Formula  Space group  Case  Method  Remark  Result  experiment
antiperovskite Ca3SnO  Pm-3m  neutral Ca vacancy, 35-atom cell, from the pure elements  GGA-PBE  doubtful: it includes the strain energy of another functional's geometry  formation enthalpy 1.99 eV  -
1T-SnSe2  -  -  HSE06@PBE  -  calculated lowest direct band-gap energy E_dir 1.463 eV  smallest direct gap 1.62 eV (optical measurement)
cubic BAs  F-43m  (110) surface, 16.9 Å film  PET-MAD-S 1.6 (machine-learned potential)  -  γ_surf 1.60 J/m2  -
Al2NP  No. 156  Cd_{Al} center (4-fold site), dopant: Cd, 12.5%  GGA-PBE  -  a 3.446 Å; c lattice constant 6.028 Å; d_avg (doped site to nearest atom) 2.203 Å; change in average atomic volume 1.507 %  -
In2GaAs2Sb(010) surface  No. 8  t_film = 6.4 Å  r²SCAN  -  mean nearest-neighbor separation 2.556 Å; slab thickness between the outermost nuclei 5.076 Å; minimum nearest-neighbour distance 2.421 Å  -
ZrSn3Se3S5  No. 1  -  r²SCAN+D3(BJ)  -  average distance from S to its 3 nearest neighbors 2.585 Å  -
AuP2I  No. 51  -  PET-OMAD-S (machine-learned potential)  doubtful: it relaxed to a cell whose proportions differ from the given one's by over 8%  formation enthalpy 0.06 eV per atom  -
YSc2N3  No. 164  O_{N} center (next to 3 Sc and 3 Y), sublattice concentration 1/12  LDA  doubtful: it includes the strain energy of another functional's geometry  substitutional energy -3.42 eV  -
MgCd3S2Te2  R3m  (11-20) surface, 4.3 Å film  GGA-PBE  -  electron affinity (EA) 3.23 eV  -
wurtzite AlSb(11-20) surface  -  t_film = 8.7 Å  r²SCAN  -  electron affinity (EA) 3.74 eV  AlSb (zincblende, F-43m): electron affinity 3.65 eV
ordered Zr0.75Ti0.25O2  No. 121  -  GGA-PBE  doubtful: it includes the strain energy of another functional's geometry  formation energy referenced to the P42/nmc phases of ZrO2 and TiO2 -30.35 meV atom⁻¹  -
2H-CuAlO2  No. 194  -  LDA  doubtful: it includes the strain energy of another functional's geometry  formation enthalpy -2.41 eV per atom  -
LiMgAs(100) surface  No. 129  t_film = 9.8 Å  GGA-PBEsol  -  γ_surf 0.91 J/m2  -
Pt2Si  I4/mmm  (100) surface, 9.8 Å film  GGA-PBE  -  work function 5.25 eV  Pt2Si (I4/mmm): work function 5.6 eV
CsNbF6(11-20) surface  No. 148  t_film = 4.0 Å  rSCAN  doubtful: it includes the strain energy of another functional's geometry  γ_surf 0.11 J/m2  -
HfZr2TiS4O4  C2  -  GGA-PBEsol  -  density 4.738 g/cm3; mean nearest-neighbor separation 2.094 Å; a 7.140 Å; cell parameter along the b axis 11.73 Å; c lattice constant 5.063 Å; β (conventional cell) 96.61 deg  -